compound; space group; case; functional; calculated smallest direct gap [eV]; observed
ordered Mg0.75Cd0.25Se; R-3m, No. 166; in the Mg3ZnSe4 lattice; GW (G₀W₀@r²SCAN); 2.732; -
Li2SiS3; Cmc2_1, No. 36; at 8 gigapascals; LDA; 3.095; -
TaLa2KS4O2; P-1, No. 2; -; PBEsol; 1.529; -
GeSi2; P-3m1, No. 164; +0.5% (0001) biaxial strain; HSE06; 1.813; -
ordered Mg0.5Zn0.5Te; P-4m2, No. 115; uniaxially strained by +1.2% along [001]; TM; 1.882; -
CdSiO3; Ibam, No. 72; in the ZnSiO3 lattice; HSE06; 4.149; unstrained CdSiO3 (P21/c): band gap 5.1 eV (powder, 10 K, synchrotron UV-VUV luminescence excitation edge)
Mg3BeTe4; Cm, No. 8; uniaxially strained by -0.5% along [010]; mBJ; 3.181; -
β-GaS; P6_3/mmc, No. 194; -; r²SCAN50; 5.284; smallest direct gap 2.79 eV (powder, diffuse reflectance)